{"formula": "Ti5Rh4Au", "sg": "#47", "xc": "r2SCAN meta-GGA", "formation energy per atom [eV per atom]": -0.72}
{"formula": "Y3Ni4Si4", "sg": "#71", "xc": "r2SCAN meta-GGA", "distance between the nearest nickel and silicon atoms [Å]": 2.26, "distance between the nearest yttrium and silicon atoms [Å]": 2.98, "distance between the nearest yttrium and nickel atoms [Å]": 3.01}
{"formula": "InSnF7", "sg": "#14", "xc": "r2SCAN + SOC", "hole-band spin splitting [meV]": 0.00, "spin-splitting parameter α of the valence band [eV Å]": 0.00, "CB spin splitting [meV]": 0.00, "conduction-band spin-splitting coefficient α [eV Å]": 0.00}
{"formula": "Sc2ZrCo", "sg": "#62", "xc": "r2SCAN meta-GGA", "real part of the relative permittivity at 633 nm": 0.93, "imaginary relative permittivity (2nk) at 633 nm": 24}
{"formula": "KScGe2Br8", "sg": "P-1", "xc": "r2SCAN+rVV10", "valence band DOS mass [m₀]": 5.5, "300 K effective density of valence-band states NV [cm⁻³]": 3.2e+20, "VB1–VB2 splitting [eV]": 0.11}
{"formula": "C16H16N4", "sg": "P-1", "xc": "r2SCAN+rVV10", "C 2p electron count per atom (filled states)": 2.7, "DOS-weighted average of E − E_VBM over occupied C 2p states [eV]": -5.45, "H 1s electron count per atom (filled states)": 0.7, "DOS-weighted average of E − E_VBM over occupied H 1s states [eV]": -5.85, "N 2p electron count per atom (filled states)": 3.6, "DOS-weighted average of E − E_VBM over occupied N 2p states [eV]": -4.78}
{"formula": "AgTeCl5", "sg": "Cc", "xc": "r2SCAN+rVV10", "DOS-weighted average of E − E_VBM over occupied Cl 3p states [eV]": -2.44}
{"formula": "Ba2GeTe5", "sg": "#62", "xc": "r2SCAN+rVV10", "Ba 5p electron count per atom (filled states)": 6.0, "occupied Ba 5p band centre relative to EF [eV]": -14.00, "Ge 4s electron count per atom (filled states)": 1.5, "occupied Ge 4s band centre relative to EF [eV]": -10.10, "Ge 4p electron count per atom (filled states)": 2.4, "Te 5s electron count per atom (filled states)": 1.8}
{"formula": "YbBe2H6", "sg": "P-1", "xc": "r2SCAN meta-GGA", "R at λ = 450 nm [%]": 10, "R at λ = 550 nm [%]": 11, "R at λ = 633 nm [%]": 12, "R at λ = 650 nm [%]": 12}
{"formula": "Zr4GaSnN2", "sg": "#187", "xc": "r2SCAN meta-GGA", "Zr 4d electron count per atom (filled states)": 2.8, "occupied Zr 4d band centre relative to EF [eV]": -2.97, "Ga 4s electron count per atom (filled states)": 1.2, "occupied Ga 4s band centre relative to EF [eV]": -6.19, "Ga 4p electron count per atom (filled states)": 2.2, "occupied Ga 4p band centre relative to EF [eV]": -2.38}
{"formula": "Nb5Cr4Ru", "sg": "#123", "xc": "r2SCAN meta-GGA", "Nb 4d electron count per atom (filled states)": 4.2, "occupied Nb 4d band centre relative to EF [eV]": -2.35, "Cr 3d electron count per atom (filled states)": 5.1, "occupied Cr 3d band centre relative to EF [eV]": -1.58, "Ru 4d electron count per atom (filled states)": 7.3, "occupied Ru 4d band centre relative to EF [eV]": -3.17}
{"formula": "KPbNiF6", "sg": "#149", "xc": "r2SCAN+U", "distance between the nearest nickel and fluorine atoms [Å]": 2.01, "distance between the nearest lead and fluorine atoms [Å]": 2.26, "distance between the nearest potassium and fluorine atoms [Å]": 2.68}
{"formula": "Cs2ZnMnF6", "sg": "#225", "xc": "r2SCAN+U", "Néel transition temperature [K]": 1.4, "TMF [K]": 3.7, "asymptotic Curie temperature [K]": -11, "spin wave (SW) bandwidth WSW [meV]": 0.76, "maximum spin-wave velocity [km/s]": 0.49, "lowest magnon velocity [km/s]": 0.07}
{"formula": "C4H7ON", "sg": "#2", "xc": "r2SCAN+rVV10", "volume per atom [Å³ per atom]": 7.7, "measured": "volume 8.64 Å³/atom (296 K, diffraction)"}
{"formula": "LaMgPtAu", "sg": "R3m", "xc": "r2SCAN meta-GGA", "400–700 nm absorption cross section per volume of a sphere in water in the small-particle limit [μm²/μm³]": 21, "700–1350 nm absorption cross section per volume of a sphere in water in the small-particle limit [μm²/μm³]": 6.3}
{"formula": "CaGa2As2", "sg": "#194", "xc": "r2SCAN meta-GGA", "average electron effective mass [m₀]": 0.25}
{"formula": "trititanium aluminide (Ti3Al)", "sg": "#139", "xc": "r2SCAN meta-GGA", "unscreened free-electron (Drude) plasma energy [eV]": 2.36, "lowest volume plasmon energy Ep [eV]": 16.43, "plasmonic FOM (−Re ε/Im ε) at 633 nm": 0.01, "fraction of incident sunlight absorbed by an opaque specimen [%]": 41, "visible light transmittance of a 10 nm film [%]": 19, "mean imaginary dielectric constant ε₂ due to interband transitions at wavelengths of 800 to 2500 nm": 42}
{"formula": "Ir4SnSi3", "sg": "#6", "xc": "r2SCAN meta-GGA", "density of states at the Fermi level with spin-orbit coupling [per eV per atom]": 0.49}
{"formula": "NpCl2F", "sg": "Cm", "xc": "r2SCAN+rVV10", "μ0M [T]": 0.50}
{"formula": "La3Al2Si3", "sg": "#63", "xc": "r2SCAN meta-GGA", "volume per atom [Å³ per atom]": 24.1}
{"formula": "AgAuIn2S4", "sg": "#121", "xc": "r2SCAN+rVV10", "distance between the nearest indium and sulfur atoms [Å]": 2.48, "distance between the nearest gold and sulfur atoms [Å]": 2.50, "distance between the nearest silver and sulfur atoms [Å]": 2.53}
{"formula": "Mg3Hf2TaN6", "sg": "#12", "xc": "r2SCAN meta-GGA", "abs(CQ) for Ta [MHz]": 455, "highest nuclear quadrupole resonance frequency of tantalum [MHz]": 91.8}
{"formula": "NbBeBi", "sg": "#63", "xc": "r2SCAN+rVV10", "electron count per formula unit in the interstitial region": 0.72}
{"formula": "Sr2LaFe2O7", "sg": "#139", "xc": "r2SCAN+U", "modulus of elasticity in shear [GPa]": 81.5, "Young's modulus of elasticity [GPa]": 207, "Poisson coefficient": 0.27, "calculated density [g/cc]": 5.85, "hydrostatic bulk modulus [GPa]": 151, "universal anisotropy index (5G_V/GR + KV/KR − 6)": 0.03}